First-principles data

GGA-PBEsol gives PbGeS$_{2}$O$_{8}$ (space group R$\bar{3}$m) a formation energy of -1.39 eV per atom. HSE predicts that polar orthorhombic ZrO$_{2}$ has an a of 5.269 Å, a length of lattice vector b of 5.061 Å, a c lattice constant of 5.086 Å, a density ρ of 6.035 g cm⁻³, an average nearest-neighbor distance of 2.066 Å and a shortest bond length from O to its first coordination sphere of 2.036 Å. In experiments on it, a = 5.26, b = 5.068, c = 5.077 Å (diffraction, on the paper's own axes). In experiments on ZrO2 (phase not stated), the density is 5.7 g/cm³ (298 K).